DFT results

## lanthanum cobalt oxide in Imma, non-spin-polarized
DFT (r2SCAN) results
heat of formation: -2.54 eV per atom
observed: LaCoO3 (R-3c): formation enthalpy -1232 kJ/mol (powder, 298.15 K, acid solution calorimetry)

## cerium lutetium iridium antimonide Ce2LuIr3Sb3 in I-4m2
DFT (PBE) results
total magnetic moment per atom: 0.00 μ_B/atom

## LuMg2TaN4 in P2/c
hybrid DFT (HSE06) results
bandgap calculated with the HSE06 hybrid functional: 1.74 eV

## sodium nickelate in Cc
a test of r2SCAN+U's magnetic order (no splitting calculated) results
average altermagnetic spin splitting (HSE06): 0.000 eV